Ni3Cd2Sn in P6/mmm by r²SCAN => cell volume per atom 16.8 Å³/atom
rhombohedral BiSc3B4O12 in R32 by r²SCAN => cell volume per atom 11.0 Å³/atom
monoclinic Al12Zn21Ir36Si3H in Cm, no spin by r²SCAN => cell volume per atom 13.3 Å³/atom
La5RhS4 in I4/m by r²SCAN => cell volume per atom 26.0 Å³/atom
Zr3Pd2N2 in R-3m by GGA-PBEsol => cell volume per atom 14.4 Å³/atom
NiSeO3 in Pnma by r2SCAN+U => cell volume per atom 11.0 Å³/atom
orthorhombic Ba3NTe in Cmcm by r²SCAN => cell volume per atom 37.2 Å³/atom
CaMn2O4 in Fdd2 by r2SCAN+U => cell volume per atom 11.9 Å³/atom; vs measured: CaMn2O4 (Pbcm): volume 10.64 Å³/atom (2 K, diffraction)
rhombohedral VCu3Te3Se in R3m by r²SCAN => cell volume per atom 26.3 Å³/atom
Ruddlesden-Popper Fe2La2BaO7 by r2SCAN+U => cell volume per atom 13.4 Å³/atom
tetragonal ThLiB4C4 in P4/mnc by r²SCAN => cell volume per atom 10.5 Å³/atom
monoclinic Sr5NaGeSe5 in C2, no spin by r²SCAN => cell volume per atom 30.3 Å³/atom
cubic VBaF7 in Pa-3 by r²SCAN => cell volume per atom 12.8 Å³/atom
orthorhombic Co4Zr2ScGe2Si2 in Immm by r²SCAN => cell volume per atom 14.5 Å³/atom
rhombohedral Sn2Ca3As2Se2 in R-3m by r2SCAN+rVV10 => cell volume per atom 26.4 Å³/atom
Na2NbI6 in R-3 by r2SCAN+rVV10 => cell volume per atom 36.5 Å³/atom
tetragonal Li4K2O3 in I4/mmm by optB86b-vdW => cell volume per atom 11.5 Å³/atom
tetragonal TiSiTe in P4/ncc by r2SCAN+D4 => cell volume per atom 21.5 Å³/atom
rhombohedral InGeTe in R-3m by r2SCAN+rVV10 => cell volume per atom 31.1 Å³/atom
hexagonal MoAuN2 in P63/mmc by GGA-PBEsol => cell volume per atom 11.8 Å³/atom
Ba4Sc3TcO12 in Cmmm by r²SCAN => cell volume per atom 14.1 Å³/atom
tetragonal GaMg2F7 in P42/mnm by r²SCAN => cell volume per atom 11.3 Å³/atom
trigonal Mo2Li6Te3Se4 in P312 by r2SCAN+rVV10 => cell volume per atom 21.1 Å³/atom
Sn5O6 in C2/c by r²SCAN => cell volume per atom 17.9 Å³/atom